Compound  Space group  Case  Theory  Remark  Result  experiment
monoclinic SrC2N2Se2  C2/c  -3.6% strain along the [001] axis, no transverse cell relaxation  PBEsol  -  average nearest-neighbour interatomic distance 1.558 Å; shortest C–neighbor distance in the first coordination shell 1.187 Å; distance from C to its farthest first-shell neighbor 1.187 Å  -
hexagonal ordered W0.5Mo0.5N  P-6m2  biaxial ε∥ = +2%, (0001) plane  PBE  -  lattice parameter a 2.930 Å; length of lattice vector c 5.695 Å; crystallographic density Dx 12.07 g/cm3; average nearest-neighbour interatomic distance 2.196 Å; shortest W–neighbor distance in the first coordination shell 2.181 Å; distance from W to its farthest first-shell neighbor 2.181 Å  -
trigonal ordered MoSe0.25Te1.75  P3m1  -  rev-vdW-DF2  -  lattice parameter a 3.505 Å; length of lattice vector c 27.86 Å; crystallographic density Dx 7.598 g/cm3; average nearest-neighbour interatomic distance 2.702 Å  -
trigonal ordered ZnSe0.5Te0.5  P3m1  uniaxially strained by +3% along [0001]  HSE06@PBE  -  computed lowest direct band-gap energy E_dir 1.082 eV  unstrained ZnSe0.5Te0.5 (alloy, F-43m): band gap 2.12 eV
ordered Mo0.5W0.5Te2  -  2D form, strained +1.5% along both in-plane axes  HSE06@PBE  -  computed lowest direct band-gap energy E_dir 1.586 eV  -
trigonal ordered In0.5Al0.5N  P3m1  uniaxially strained by +1.5% along [0001]  PBEsol  -  atomic volume 13.0 Å³ per atom  -
monoclinic CuCoW2O8  C2/c  -  PBE+U  -  magnetization M 0.00 μB per atom  -
orthorhombic ordered Cd0.25Hg0.25Mg0.5Se  Pmm2  sheared by +3% between the [010] and [100] axes  HSE06@PBE  -  computed lowest direct band-gap energy E_dir 1.712 eV  -
rhombohedral barium titanate  -  biaxial ε∥ = +3%, (0001) plane  PBEsol  -  out-of-plane strain normal to (0001) -0.765 %  -
2H-tungsten ditelluride  -  -  LDA  doubtful: it includes the strain energy of another functional's geometry  relative energy E_rel (reference: Pmn21 structure) 22.07 meV atom⁻¹  -
rhombohedral tungsten disulfide  -  sheared by +1.2% between the [1-100] and [0001] axes  PBE+D3(BJ)  -  ΔE vs. the undeformed cell 0.188 meV atom⁻¹; shear stress σs 0.291 GPa  -
trigonal InBPAs  P3m1  -  PBE  -  ΔHf 0.12 eV per atom  -
hexagonal TaNbTiN3  P-6  -  rSCAN  -  computed energy gap 0.00 eV  -
rhombohedral Ga2CS  R3m  -  r²SCAN+D3(BJ)  -  directionally averaged hole effective mass (harmonic mean) 0.307 mₑ  -
trigonal Al3AsSb2  P3m1  sheared by +3% between the [0001] and [1-100] axes  PET-MAD-S 1.6+D3(BJ) (machine-learned potential)  without LO-TO splitting  top zone-centre optical mode 360 cm⁻¹  -
rhombohedral ordered Sn0.75Si0.25O2  R-3  (10-10)-plane biaxial strain: +3%, cell clamped out of plane  HSE06@PBE  -  computed lowest direct band-gap energy E_dir 1.446 eV  -
ordered Sn0.5Ge0.5Se  -  2D form, strained +3% along both in-plane axes  LDA  -  ionization energy 5.13 eV  -
rhombohedral ordered AlP0.2As0.4Sb0.4  R3m  -  PET-OMat-S (machine-learned potential)  -  ΔHf -0.32 eV per atom  -
high-temperature clinoenstatite (magnesium metasilicate)  C2/c  biaxial ε∥ = -0.75%, (001) plane  PBE  -  atomic volume 11.1 Å³ per atom  unstrained MgSiO3 (Pbca): volume 10.41 Å³/atom (diffraction)
FeB-type titanium monosilicide  -  +3% strain along the [001] axis, no transverse cell relaxation  PBEsol  -  computed energy gap 0.00 eV  unstrained TiSi (Pnma): band gap 0 eV (metallic, no gap)
hexagonal ordered W0.5Mo0.5Co3  P-6m2  P = 20 GPa  PBEsol  -  electronic DOS in a window of about ±0.2 eV centered on the Fermi energy 0.995 states/eV per atom; largest local magnetic moment (spin contribution) 0.000 μB; spin polarisation in the vicinity of the Fermi level 1.73 %  -
hexagonal PdCu3InBi  P-6m2  -  r²SCAN  -  ΔHf 0.09 eV per atom  -
monoclinic In4ISe2S  Cm  P = 2 GPa  rev-vdW-DF2  -  distance from Se to its farthest first-shell neighbor 2.702 Å; change in cell volume -8.254 %  -
tetragonal Ba2HfVO6  P4/mmm  -  SevenNet-l3i5 (machine-learned potential)  without LO-TO splitting  top zone-centre optical mode 673 cm⁻¹  -
tetragonal yttrium niobate  P-4m2  -  GW (G₀W₀@LDA)  -  computed lowest direct band-gap energy E_dir 3.261 eV  YNbO4 (C2/c): optical gap 4.4 eV (at an unstated temperature, from Tauc plots of transmittance, on a single crystal)
hexagonal K6ZnSe4  P6_3mc  P = 1.5 GPa  mBJ  -  computed lowest direct band-gap energy E_dir 4.017 eV  -
ZrTi3O8  P2  at 10 GPa  GFN1-xTB (tight binding)  doubtful: it relaxed to a cell whose proportions differ from the given one's by over 8%; without LO-TO splitting  top zone-centre optical mode 755 cm⁻¹  -
57R-silicon carbide  -  -  PBE  -  atomic volume 10.5 Å³ per atom  SiC (P3m1): volume 10.35 Å³/atom (diffraction)
trigonal Cd4Hg2SSe5  P3m1  (11-20)-plane biaxial strain: +1.6%, cell clamped out of plane  PBE  -  average nearest-neighbour interatomic distance 2.688 Å; shortest Cd–neighbor distance in the first coordination shell 2.645 Å; distance from Cd to its farthest first-shell neighbor 2.726 Å  -
rhombohedral Gd2Cr3Co14  R-3m  -  PBE+U  -  atomic volume 12.7 Å³ per atom  -
Te  Pm-3m  -  revTPSS  -  electronic DOS in a window of about ±0.2 eV centered on the Fermi energy 0.547 states/eV per atom; mean Fermi speed 16.24 10⁵ m/s  -
orthorhombic Rb2AgTaS4  Fddd  -  PBEsol  -  atomic volume 28.8 Å³ per atom  volume 29.64 Å³/atom (diffraction)